hexagonal delafossite ScCuO2, under uniaxial strain of +1.5% in the [0001] direction | rigid-ion Morse (force field) | V/N: 12.8 Å³ per atom; vs experimental value: unstrained ScCuO2 (P63/mmc): volume = 12.78 Å³/atom (200 K, diffraction)
ZnGeP2 in Pmm2 | HSE06 | V/N: 20.0 Å³ per atom; vs experimental value: ZnGeP2 (I-42d): volume = 20.05 Å³/atom (diffraction)
Pt-Cu compound Pt7Cu in Fm-3m, under uniaxial strain of +2% in the [111] direction | PBEsol | V/N: 14.8 Å³ per atom; vs experimental value: unstrained Pt7Cu (Fm-3m): volume = 14.77 Å³/atom (diffraction)
ordered In0.6Ga0.4N in I-4m2 | MACE-MPA-0 (machine-learned potential) | V/N: 14.2 Å³ per atom
W-Fe-Pt compound WFe2Pt in I-4m2 | SevenNet-l3i5 (machine-learned potential) | V/N: 13.6 Å³ per atom
copper tin oxide (Cu6SnO8) in Fm-3m | r2SCAN | V/N: 12.8 Å³ per atom
hexagonal vanadium diboride | LDA | V/N: 7.5 Å³ per atom; vs experimental value: volume = 7.93 Å³/atom (295 K, diffraction)
cadmium lead telluride (Cd3PbTe4) in Pm-3m | HSE06 | V/N: 29.6 Å³ per atom